{"formula": "lanthanum ruthenium iron boride La3Ru4Fe4B6", "sg": "Fmm2", "case": "+1.5% shear strain between [010] and [100]", "xc": "PBEsol", "computed electronic band gap [eV]": 0.00}
{"formula": "Sn4SSe3", "sg": "Pm", "case": "+2% uniaxial strain along [001], other dimensions held", "xc": "rev-vdW-DF2", "remark": "doubtful", "directionally averaged hole effective mass (harmonic mean) [m₀]": 0.380}
{"formula": "BaGe2O5", "sg": "P-1", "xc": "r²SCAN", "atomic volume [Å³ per atom]": 12.4}
{"formula": "GaSiN2", "sg": "P63/mmc", "xc": "rev-vdW-DF2", "remark": "doubtful: it includes the strain energy of another functional's geometry", "enthalpy of formation [eV atom⁻¹]": 0.03}
{"formula": "spinel cobalt rhodite", "xc": "PBEsol", "enthalpy of formation [eV atom⁻¹]": -0.74}
{"formula": "In-Sn compound InSn", "sg": "R-3m", "xc": "PBEsol", "atomic volume [Å³ per atom]": 25.9}
{"formula": "BaK2S2", "sg": "P-3m1", "case": "+1% uniaxial strain along [11-20], other dimensions held", "xc": "WC", "remark": "doubtful", "directionally averaged hole effective mass (harmonic mean) [m₀]": 2.490}
{"formula": "Rb3BiCl6", "sg": "Fm-3m", "xc": "PBEsol", "enthalpy of formation [eV atom⁻¹]": -1.60}
{"formula": "WS2", "sg": "P63/mmc", "case": "+1.6% biaxial strain in the (0001) plane", "expt.": "unstrained WS2 (P63/mmc): highest zone-centre phonon 438.3 cm⁻¹ (powder, 300 K, infrared reflectance)", "xc": "PBE+D3(BJ)", "remark": "without LO-TO splitting", "highest-frequency Γ mode without LO–TO splitting [cm⁻¹]": 431}
{"formula": "GeSi11", "sg": "C2", "xc": "r2SCAN+rVV10", "computed min. direct gap [eV]": 0.837}
{"formula": "VAlO3", "sg": "R32", "case": "+0.5% biaxial strain in the (0001) plane", "xc": "PBEsol", "computed electronic band gap [eV]": 0.00}
{"formula": "WMoO2S2", "sg": "P-6m2", "case": "at 2 GPa", "xc": "vdW-DF2", "atomic volume [Å³ per atom]": 15.3}